Simulation summary

When zinc-blende magnesium selenide (space group F-43m) (gap: G0W0, wavelength: 589, thickness: 500) is calculated with r²SCAN+rVV10 with independent particles and G0W0's gap, at long wavelengths, the n(0) (IPA) is 1.99 and the IPA birefringence Δn(0) in the static limit is 0.000. Measurements on MgSe (phase not stated) find a refractive index of 2.42 (at 589 nm). When As2FeGe (space group I-42d) is calculated with DFT-PBE, the theoretical energy band gap is 0.00 eV. When CoGaMn2 (space group Imm2) is calculated with DFT-r2SCAN, the E_f is -0.24 eV/atom. When F39K35 (space group P2/m) is calculated with DFT-HSE06, the theoretical energy band gap is 3.24 eV. We ran DFT-r2SCAN on AlAs2Ni4 (space group P42/mnm) and found that its magnetic moment is 0.00 μB/atom. We ran r²SCAN+rVV10 on ILaN (space group C2/m) and found that its volumetric mass density is 5.83 g cm⁻³, its energy above the convex hull of competing phases is -15 meV/atom and its cohesive energy of the solid is 5.07 eV/atom. When CuF2O2Sr2 (space group I4/mmm) is calculated with DFT-HSE06, the E_f is -2.75 eV/atom. When GeMn2Ti (space group Fm-3m) is calculated with DFT-r2SCAN, the volume is 14.0 Å³/atom. We ran DFT-PBE on BS3Tl3 (space group P21/m) and found that its magnetic moment is 0.00 μB/atom. When AlF6LiTl2 (space group P4/mmm) is calculated with DFT-r2SCAN, the volume is 14.0 Å³/atom. We ran DFT-HSE06 on BiI6Li2Y (space group P21/m) and found that its theoretical direct gap Eg^dir is 1.63 eV. We ran DFT-r2SCAN on BeF2 (space group Fd-3m) and found that its volume is 15.1 Å³/atom. When BeF2 (P6222) is measured, the volume is 12.43 Å³/atom (diffraction). When K2GeTeS2 (space group C2/m) is calculated with DD-r²SCANH with spin-orbit coupling, the theoretical energy band gap is 2.91 eV. When CeCo2Si2 (space group I4/mmm) is calculated with DFT-PBE, the E_f is -0.76 eV/atom. We ran DFT-PBE on AsFe4GaIr2 (space group P-4m2) and found that its volumetric mass density is 11.89 g cm⁻³, its energy above the convex hull of competing phases is 130 meV/atom, its cohesive energy of the solid is 5.06 eV/atom and its Fermi-level density of states is 0.48 per eV per atom. We ran r²SCAN+U on VOCl2 (vanadium(IV) oxychloride) (space group Imm2) and found that its maximum spin polarization of the current over all directions is 0.0 %, its max. AM spin splitting is 0.00 eV and its average altermagnetic (AM) splitting of opposite-spin bands is 0.000 eV. When HoCu4In (space group F-43m) is calculated with DFT-r2SCAN, the volumetric mass density is 9.72 g cm⁻³ and the Fermi-level density of states is 0.05 per eV per atom. We ran DD-RSH-CAM with spin-orbit coupling on CaSnSe2 (space group R-3m) and found that its offset of the lowest direct gap above the band gap calculated with DD-RSH-CAM is 0.00 eV. We ran DFT-r2SCAN on MnPdGe (space group Pnma) and found that its volume is 15.5 Å³/atom. Experimentally, MnPdGe (P-62m) has a volume of 15.17 Å³/atom (diffraction). We ran DFT-HSE06 on double perovskite strontium copper tungstate and found that its theoretical energy band gap is 3.68 eV. We ran r²SCAN+rVV10 on Br2Cs2I2Mg (space group I4/mmm) and found that its magnetic moment is 0.00 μB/atom. When AgGaPr (space group Imm2) is calculated with DFT-r2SCAN, the E_f is -0.55 eV/atom. When CuKP (space group P63/mmc) is calculated with DFT-r2SCAN, the magnetic moment is 0.00 μB/atom. When ZnP2O6 (space group P21) is calculated with DFT-r2SCAN, the volume is 15.8 Å³/atom. In experiments on ZnP2O6 (C2/c), the volume is 11.31 Å³/atom (diffraction).